First-principles data

Crystal & Symmetry & Case & expt. & Method & Result \\
\hline
orthorhombic InSrGe & Pnma, no. 62 & +1% uniaxial strain along [100] & - & PBEsol & lattice constant a 7.584 Å; lattice constant b 4.457 Å; lattice constant c 9.349 Å; density 5.782 g/cm³; mean distance to the nearest neighbour 2.950 Å; shortest distance from Sr to its first shell of neighbours 3.233 Å \\
rhombohedral Nb$_2$CN & R$\bar{3}$m, no. 166 & +0.5% biaxial strain in the (10-10) plane & - & PBEsol & lattice constant a 3.122 Å; lattice constant c 15.42 Å; density 8.072 g/cm³; mean distance to the nearest neighbour 2.188 Å; shortest distance from C to its first shell of neighbours 2.162 Å; longest distance from C to its first shell of neighbours 2.167 Å \\
orthorhombic TiZr$_3$O$_8$ & Amm2, no. 38 & - & - & PBE & lattice constant a 3.582 Å; lattice constant b 7.120 Å; lattice constant c 10.59 Å; density 5.527 g/cm³; mean distance to the nearest neighbour 2.010 Å; shortest distance from O to its first shell of neighbours 1.934 Å \\
tetragonal CSi$_9$ & I$\bar{4}$, no. 82 & - & - & r2SCAN & lattice constant a 8.221 Å; lattice constant c 5.223 Å; density 2.491 g/cm³; mean distance to the nearest neighbour 2.134 Å \\
orthorhombic Pt$_6$Fe$_2$Pr$_2$P & Amm2, no. 38 & - & - & PBE & lattice constant a 4.291 Å; lattice constant b 17.99 Å; lattice constant c 5.155 Å \\
monoclinic Al$_3$Ga$_2$InP$_6$ & Pm, no. 6 & +1.5% biaxial strain in the (010) plane & - & PBEsol & lattice constant a 5.593 Å; lattice constant b 3.872 Å; lattice constant c 11.92 Å; density 3.351 g/cm³; mean distance to the nearest neighbour 2.391 Å; shortest distance from Ga to its first shell of neighbours 2.376 Å \\
Se & C2/m & at 1 GPa & Se (grey, P3121) at ambient pressure: density 4810 kg/m³ & r2SCAN & lattice constant a 6.865 Å; lattice constant b 3.793 Å; lattice constant c 5.192 Å; density 5.824 g/cm³; mean distance to the nearest neighbour 2.639 Å; shortest distance from Se to another atom 2.615 Å \\
trigonal AlGaInSb$_3$ & P3m1, no. 156 & - & - & PBEsol & lattice constant a 4.421 Å; lattice constant c 10.85 Å; density 5.217 g/cm³; mean distance to the nearest neighbour 2.679 Å; shortest distance from Ga to its first shell of neighbours 2.657 Å; longest distance from Ga to its first shell of neighbours 2.686 Å \\
orthorhombic AlCuSiO$_4$ & I2$_1$2$_1$2$_1$, no. 24 & at 3 GPa & - & r2SCAN & lattice constant a 6.704 Å; lattice constant b 6.686 Å; lattice constant c 6.631 Å; density 4.081 g/cm³; mean distance to the nearest neighbour 1.702 Å; mean distance from the Al site to its 4 nearest neighbours 1.769 Å \\
orthorhombic Tl$_4$NiLu & Cmcm, no. 63 & - & - & PBE & lattice constant a 3.854 Å; lattice constant b 18.61 Å; lattice constant c 8.542 Å \\
Pr2CoGa8 & P4/mmm, #123 & - & - & PBE & lattice constant a 4.338 Å; lattice constant c 11.45 Å \\
orthorhombic VTaO$_5$ & Pnma, no. 62 & - & a = 11.86, b = 5.516, c = 6.928 Å (diffraction, on the paper's own axes) & PBE+U & lattice constant a 12.05 Å; lattice constant b 5.614 Å; lattice constant c 7.059 Å \\
rhombohedral FeYBa$_3$O$_6$ & R$\bar{3}$c, no. 167 & - & - & PBE+U & lattice constant a 10.41 Å; lattice constant c 11.64 Å \\
rhombohedral Ga$_2$InScO$_6$ & R3, no. 146 & +0.8% biaxial strain in the (0001) plane & - & PBE & lattice constant a 5.319 Å; lattice constant c 14.02 Å; density 5.733 g/cm³; mean distance to the nearest neighbour 2.037 Å; shortest distance from In to its first shell of neighbours 2.123 Å; longest distance from In to its first shell of neighbours 2.314 Å \\
monoclinic Ge$_2$Si$_5$ & Cm, no. 8 & at 3 GPa & - & PBEsol & lattice constant a 16.77 Å; lattice constant b 3.859 Å; lattice constant c 9.425 Å; density 3.354 g/cm³; mean distance to the nearest neighbour 2.341 Å; shortest distance from Si to its first shell of neighbours 2.323 Å \\
trigonal AlInN$_2$ & P3m1, no. 156 & +1% biaxial strain in the (0001) plane & - & PBE & lattice constant a 3.370 Å; lattice constant c 5.469 Å; density 5.243 g/cm³; mean distance to the nearest neighbour 1.974 Å; shortest distance from N to its first shell of neighbours 1.878 Å; longest distance from N to its first shell of neighbours 2.206 Å \\
FeOF & Pmn21 & -2.4% biaxial strain in the (001) plane & unstrained FeOF (rutile, P42/mnm): density 4.56 g/cm³ (X-ray density, X-ray cell) & r2SCAN & lattice constant a 2.941 Å; lattice constant b 4.520 Å; lattice constant c 4.816 Å; density 4.713 g/cm³; mean distance to the nearest neighbour 1.922 Å; shortest distance from O to its first shell of neighbours 1.847 Å \\
monoclinic SiGe$_5$N$_8$ & Cc, no. 9 & -0.8% biaxial strain in the (001) plane & - & PBEsol & lattice constant a 8.097 Å; lattice constant b 13.95 Å; lattice constant c 5.930 Å; density 4.990 g/cm³; mean distance to the nearest neighbour 1.794 Å; shortest distance from Si to its first shell of neighbours 1.729 Å \\
trigonal ZnMgAsCl & P3m1, no. 156 & - & - & PBEsol & lattice constant a 4.367 Å; lattice constant c 6.181 Å; density 3.254 g/cm³; mean distance to the nearest neighbour 2.436 Å \\
cubic Cd$_4$SeS$_3$ & P$\bar{4}$3m, no. 215 & - & - & r2SCAN & lattice constant a 5.941 Å; density 4.947 g/cm³; mean distance to the nearest neighbour 2.563 Å \\
orthorhombic Li$_2$AgF$_3$ & Immm, no. 71 & at 4.5 GPa & - & PBEsol & lattice constant a 2.843 Å; lattice constant b 4.583 Å; lattice constant c 9.349 Å; density 4.872 g/cm³; mean distance to the nearest neighbour 1.967 Å; mean distance from the Ag site to its 8 nearest neighbours 2.486 Å \\
zinc-blende GaN & F-43m & at 4 GPa & GaN (cubic, F-43m) at ambient pressure: a = 4.511 Å; GaN (zincblende, F-43m) at ambient pressure: density 6.095 g/cm³ & PBEsol & lattice constant a 4.466 Å; density 6.242 g/cm³; mean distance to the nearest neighbour 1.934 Å; shortest distance from Ga to its first shell of neighbours 1.934 Å; longest distance from Ga to its first shell of neighbours 1.934 Å; change in volume -2.003 % \\
V2Mo3Ge2Si & Ibam & - & - & PBE & lattice constant a 9.635 Å; lattice constant b 9.741 Å; lattice constant c 4.938 Å \\
L11 PtCu & R-3m & +1% biaxial strain in the (0001) plane & unstrained PtCu (L1_1 (rhombohedral, ordered), R-3m): a = 2.7, c = 12.9 Å; unstrained PtCu (hongshiite, R-3m): density 15.75 g/cm³ & r2SCAN & lattice constant a 2.751 Å; lattice constant c 12.64 Å; density 15.55 g/cm³; mean distance to the nearest neighbour 2.638 Å; shortest distance from Cu to its first shell of neighbours 2.638 Å; longest distance from Cu to its first shell of neighbours 2.751 Å \\
monoclinic Al$_3$GaN$_4$ & Pm, no. 6 & - & - & PBEsol & lattice constant a 5.043 Å; lattice constant b 3.130 Å; lattice constant c 5.417 Å; density 4.014 g/cm³; mean distance to the nearest neighbour 1.897 Å; β of the conventional cell 90.03 ° \\
orthorhombic Ti$_3$LiO$_4$ & Cmmm, no. 65 & at 15 GPa & - & r2SCAN & lattice constant a 5.864 Å; lattice constant b 8.079 Å; lattice constant c 2.882 Å; density 5.219 g/cm³; mean distance to the nearest neighbour 1.990 Å; shortest distance from O to its first shell of neighbours 1.917 Å \\
trigonal MoW$_3$B$_8$ & P3m1, no. 156 & - & - & PBE & lattice constant a 3.019 Å; lattice constant c 14.05 Å; density 10.99 g/cm³; mean distance to the nearest neighbour 1.941 Å; shortest distance from W to its first shell of neighbours 2.216 Å; longest distance from W to its first shell of neighbours 2.378 Å \\
orthorhombic Zn$_3$MgS$_2$Se$_2$ & Amm2, no. 38 & - & - & PBEsol & lattice constant a 3.926 Å; lattice constant b 7.910 Å; lattice constant c 11.13 Å; density 4.250 g/cm³; mean distance to the nearest neighbour 2.380 Å \\
Ta4Nb2Ni7 & R-3m & - & - & PBE & lattice constant a 4.868 Å; lattice constant c 26.50 Å \\
hexagonal AlRbSiO$_4$ & P6$_3$, no. 173 & - & AlRbSiO4 (Pna21): density 3.14 g/cm³ & PBE & lattice constant a 5.338 Å; lattice constant c 8.896 Å; density 3.094 g/cm³; mean distance to the nearest neighbour 1.861 Å; shortest distance from O to its first shell of neighbours 1.637 Å; longest distance from O to its first shell of neighbours 1.760 Å \\
trigonal Al$_2$GaIn$_3$N$_6$ & P3m1, no. 156 & - & - & PBEsol & lattice constant a 3.324 Å; lattice constant c 16.39 Å; density 5.845 g/cm³; mean distance to the nearest neighbour 1.977 Å; shortest distance from Ga to its first shell of neighbours 1.922 Å; longest distance from Ga to its first shell of neighbours 2.012 Å \\
ZnF2 & Pbcn & - & ZnF2 (tetragonal, P42/mnm): density 4.9 g/cm³ & PBE & lattice constant a 4.760 Å; lattice constant b 5.786 Å; lattice constant c 5.247 Å; density 4.752 g/cm³; mean distance to the nearest neighbour 2.035 Å \\